First-principles data

Crystal	Space group	Case	Theory	Remark	Result	experiment
tin bismuth telluride SnBi₂Te₄	-	2D sheet	PBEsol	-	ionization energy 5.07 eV	-
vanadium tungsten sulfide VWS₄	P6̄m2	-	LDA	doubtful: it includes the strain energy of another functional's geometry	energy of formation -1.05 eV/atom	-
CsRbNaScF₆	P4₂/mmc	-	PET-MAD-S 1.6 (machine-learned potential)	-	transverse speed of sound in a polycrystal 2.399 km/s; elastic Debye temperature 312.7 K	-
bct Sn	I4/mmm	-3.6% uniaxial strain along [100], other dimensions held	PBEsol	doubtful	energy relative to the unstrained cell 7.935 meV/atom	-
Sn5Ge2Si3	R3m	-	GFN1-xTB (tight binding)	-	lowest optical phonon at the zone centre (negative if imaginary) 19.63 cm⁻¹	-
SnTiSi2O8	Cmmm	-	PBEsol	doubtful: it includes the strain energy of another functional's geometry	energy of formation -2.54 eV/atom	-
β-Si₃N₄	P6₃/m	+1.6% biaxial strain in the (0001) plane	LDA (VWN)	-	calculated smallest direct gap 4.465 eV	unstrained Si3N4 (Fd-3m): band gap 5.05 eV
HgCdSeTe	P222₁	-	PET-OMat-S (machine-learned potential)	-	energy relative to the Pmm2 order -0.710 meV/atom	-
cadmium chloride CdCl₂	-	2D sheet, +3% uniaxial strain in its plane, at right angles to a shortest lattice vector	HSE06	-	ionization energy 8.82 eV	-
intermetallic NiRu	P4/mmm	on the lattice of NiCu	LDA	-	mean distance to the nearest neighbour 2.439 Å; mean distance from the Ru site to its 12 nearest neighbours 2.453 Å	-
D022 TaPd3	I4/mmm	-	PBE	-	lattice constant a 3.928 Å; lattice constant c 8.064 Å; density 13.35 g/cm³; mean distance to the nearest neighbour 2.778 Å	a = 3.88, c = 7.978 Å (D022)
Nb2MnSi6	C222	+3% biaxial strain in the (001) plane	MACE-MPA-0 (machine-learned potential)	-	energy relative to the unstrained cell 21.26 meV/atom; mean in-plane stress, positive in tension 7.714 GPa	-
cesium arsenide Cs₃As	Fm3̄m	at 2 GPa	PBE	-	birefringence (extraordinary less ordinary index) 0.000	-
Mg₂TiGeO₆	R3	-	MACE-MPA-0 (machine-learned potential)	-	shear modulus (Hill average) 82.34 GPa; Young's modulus (Hill average) 210.4 GPa; elastic constant C11 311.5 GPa; elastic constant C12 128.8 GPa; elastic constant C13 76.36 GPa; elastic constant C33 252.3 GPa	-
strontium niobium oxide SrNb₂O₆	P4/mmm	+0.75% biaxial strain in the (001) plane	PBEsol	without LO-TO splitting	top optical phonon 859 cm-1	-
cobalt nickel tin sulfide Co₃Ni₃Sn₄S₄	Cm	-0.8% biaxial strain in the (001) plane	PBEsol	-	volume 15.2 Å³/atom	-
TaWS2Se2	P3m1	+2.4% biaxial strain in the (0001) plane	PBE+D3(BJ)	-	density of states within about 0.2 eV of the Fermi level 0.433 states/eV per atom; energy relative to the unstrained cell 16.40 meV/atom; mean in-plane stress, positive in tension 5.500 GPa	-
In4Te2SeS	P3m1	-	LDA	without LO-TO splitting	top optical phonon 242 cm-1	-
SnSi₂Ge₃	I4̄m2	-	r2SCAN	doubtful: it includes the strain energy of another functional's geometry	energy of formation 0.07 eV/atom	-
hematite (Fe₂O₃)	-	+4.5% biaxial strain in the (0001) plane, other dimensions held	PBE	-	net moment 0.00 μB/atom	unstrained Fe2O3 (α (hematite), R-3c): saturation moment per atom 0.002 μB (in a saturating field, along perpendicular to [111], weak ferromagnetic moment of canted antiferromagnet)
barium aluminum niobium oxide Ba₂AlNbO₆	P4/mmm	-	PBE	doubtful	hole mass (harmonic mean over directions) 1.496 m_e	-
Ga₂AlPAs₂	Cm	-	PBEsol	-	energy of formation -0.38 eV/atom	-
Ba2ZrSnO6	Fm-3m	-	SevenNet-l3i5 (machine-learned potential)	-	lowest optical phonon at the zone centre (negative if imaginary) 60.30 cm⁻¹	-
silver oxide Ag₂O	P3̄m1	on the lattice of Ag2F	PBE	-	elastic constant C13 30.36 GPa; elastic constant C33 71.50 GPa; elastic constant C44 10.30 GPa; Poisson's ratio (Hill average) 0.355; longitudinal speed of sound in a polycrystal 3.003 km/s; transverse speed of sound in a polycrystal 1.425 km/s	-
manganese zinc fluoride Mn₃ZnF₈	P4̄2m	-1.2% uniaxial strain along [001]	PBEsol	-	net moment 0.42 μB/atom	-
strontium titanium ruthenium oxide Sr₂TiRuO₆	I4/m	-	PBEsol	doubtful: it includes the strain energy of another functional's geometry	energy of formation -2.59 eV/atom	-
mercury zinc selenide HgZnSe₂	P3m1	+1.6% biaxial strain in the (10-10) plane, other dimensions held	HSE06	-	calculated smallest direct gap 0.634 eV	-
yttrium scandium tantalum oxide YScTa₂O₈	C2	-	r2SCAN	doubtful	mean electron mass 1.55 m_e	-
Al₅P₄As	I4̄m2	-	PBE	-	volume 21.4 Å³/atom	-
In₃AlP₂As₂	Cm	-	LDA	-	calculated smallest direct gap 0.491 eV	-
HfSnSi₂O₈	I4̄m2	-	LDA	doubtful: it includes the strain energy of another functional's geometry	energy of formation -3.02 eV/atom	-
B₅N₄P	R3m	-4.5% biaxial strain in the (0001) plane	PET-MAD-S 1.6 (machine-learned potential)	-	energy relative to the unstrained cell 61.01 meV/atom; mean in-plane stress, positive in tension -31.58 GPa	-